Calculated properties

When AgZn2AlTe4 (No. 121) is calculated with vdW-DF-cx, the hole effective mass (harmonic mean over directions) is 0.216 m_e.

We ran GGA-PBEsol on BiTl2FeO6 (No. 146) (remark: not the ground state) and found that its bulk modulus B_0 is 123 GPa.

We ran PET-OMAD-S (machine-learned potential) on Mo3Al4 (No. 139) and found that its isotropic shear modulus μ (Hill approximation) is 43.80 GPa, its Hill-averaged Young's modulus is 120.2 GPa, its elastic stiffness coefficient c11 is 179.4 GPa, its elastic stiffness coefficient c12 is 172.4 GPa, its elastic stiffness coefficient c13 is 123.0 GPa and its elastic stiffness coefficient c33 is 215.1 GPa.

When C5H16N2O10P2 (No. 2) (external pressure of 2 GPa) is calculated with DFT-LDA (remark: doubtful), the hole effective mass (harmonic mean over directions) is 6.245 m_e.

When TlIrS2 (P63/mmc) is calculated with BEEF-vdW, the bulk modulus B_0 is 62 GPa.

When Au2ZnSiS4 (No. 7) is calculated with r²SCAN, the hole effective mass (harmonic mean over directions) is 0.841 m_e.

When Cd5ZnS3Se3 (No. 156) is calculated with Stillinger-Weber (force field), the volume per atom is 25.3 Å³ per atom.

When Ti6AlSn (No. 25) is calculated with GGA-PBEsol, the formation energy per atom is -0.30 eV atom⁻¹.

We ran GGA-PBEsol on wurtzite gallium phosphide (No. 186) (external pressure of 4 GPa) and found that its theoretical band gap is 1.34 eV. Measurements on GaP (wurtzite, P63mc) find a band gap of 2.13 eV (nanostructure, 4 K).

When Co6AlGa (No. 123) (+1.5% biaxial strain parallel to (110)) is calculated with rMS-RPBEl, the D(E) averaged from about 0.2 eV below to about 0.2 eV above E_F is 0.695 states/eV per atom, the spin polarization near E_F is -51.04 % and the largest local magnetic moment (spin contribution) is 1.665 μ_B.

When Y3ScO6 (R-3) (+1.5% uniaxial strain along [0001]) is calculated with HSE, the theoretical band gap is 6.14 eV.

When Al2Ti2O7 (No. 15) (+2.25% strain along [001], no Poisson relaxation) is calculated with r²SCAN, the hole effective mass (harmonic mean over directions) is 2.381 m_e, the ΔE vs. the undeformed cell is 3.632 meV atom⁻¹ and the uniaxial stress (+ tensile, − compressive) is 4.793 GPa.